Calculated properties

| Formula | Symmetry | System | Method | Calculated band gap [eV] | observed |
|---|---|---|---|---|---|
| ordered Ge<sub>0.5</sub>Si<sub>0.5</sub>C | R3m | +1% biaxial strain in the (11-20) plane, other dimensions held | GLLB-SC | 2.44 | - |
| Cu<sub>4</sub>In<sub>3</sub>GaO<sub>8</sub> | P2/m | - | HSE06 | 1.76 | - |
| ordered Cd<sub>0.5</sub>Zn<sub>0.5</sub>F<sub>2</sub> | I4<sub>1</sub>/amd | - | LDA | 2.65 | - |
| wurtzite InN | P63mc | - | LAK | 0.41 | band gap = 0.7 eV (photoluminescence) |